Simulation summary

| Compound | Space group | System | Functional | Remark | Result | measured |
|---|---|---|---|---|---|---|
| cubic H<sub>2</sub>Lu | - | - | revPBE | - | V/N 10.8 Å³/atom | volume 10.62 Å³/atom (diffraction) |
| B1 ClLi | - | on the r2SCAN structure | r2SCAN0 | - | computed smallest valence-to-conduction band separation at the same k-point 9.05 eV | band gap 9.4 eV (NaCl structure) |
| rock-salt BaSe | - | on the r2SCAN+rVV10 structure | G0W0@HSE06 | - | computed bandgap 3.80 eV | band gap 3.42 eV (NaCl structure, 2 K, indirect, X-Gamma) |
| scheelite-type MoO<sub>4</sub>Sr | I4<sub>1</sub>/a, #88 | - | MS2 | without LO-TO splitting | top zone-centre optical mode 896 1/cm | highest zone-centre phonon 888 cm⁻¹ (spontaneous Raman) |
| hcp Zn | P63/mmc | - | OFR2, Reuss's bound, as under hydrostatic pressure | - | bulk modulus B 62 GPa | bulk modulus 72 GPa (293 K) |
| orthorhombic GeSe | - | - | PBE0 | - | high-frequency relative permittivity 11.2 | - |
| anosovite-type N<sub>5</sub>Ta<sub>3</sub> | - | - | r2SCAN+D3 | - | computed bandgap 1.59 eV | - |
| chalcostibite CuS<sub>2</sub>Sb | - | - | vdW-DF3-opt2 | without LO-TO splitting | top zone-centre optical mode 332 1/cm | CuS2Sb (orthorhombic chalcostibite, Pnma): highest zone-centre phonon 332 cm⁻¹ (film, Raman spectroscopy) |